{"compound": "NiLaO₂", "space_group": "P4/mmm, No. 123", "method": "B3LYP", "E_form [eV per atom]": -2.56}
{"compound": "neodymium hexaboride", "space_group": "Pm3̄m, No. 221", "method": "AM05", "isotropic shear modulus [GPa]": 109, "isotropic modulus of elasticity E [GPa]": 273, "ν (polycrystalline)": 0.248, "C11 [GPa]": 480, "C12 [GPa]": 30.4, "C13 [GPa]": 30.4, "measured": "C11 = 469 GPa (single crystal, 200 K, ultrasonic), C12 = 73 GPa (single crystal, 200 K, ultrasonic)"}
{"compound": "AgTlSe₂", "space_group": "P3̄1m, No. 162", "method": "RPBE", "net magnetic moment μ [μB/atom]": 0.00}
{"compound": "AlB2-type CrB2", "space_group": "P6/mmm", "method": "r2SCAN+rVV10", "μ_spin(Cr) [μ_B]": 1.88, "measured": "ordered moment = 0.5 μB (hexagonal C32 (AlB2-type), single crystal, for Cr, neutron scattering)"}
{"compound": "CoP", "space_group": "Pnma", "method": "rev-vdW-DF2", "net magnetic moment μ [μB/atom]": 0.00}
{"compound": "TiCl4", "space_group": "P21/c", "method": "RPBE", "remark": "it relaxed far from the starting structure", "theoretical direct band gap [eV]": 3.49}
{"compound": "titanium trisulfide", "space_group": "P2₁/m, No. 11", "method": "PBE", "cell parameter a [angstrom]": 5.032, "unit cell dimension c [angstrom]": 9.711, "unit-cell angle β [degrees]": 94.58, "measured": "a = 4.973, b = 3.405, c = 8.815 Å (powder XRD at room temperature, on the paper's own axes)"}
{"compound": "InZr₂C MAX phase", "method": "r2SCAN+rVV10", "E_coh [eV per atom]": 6.43}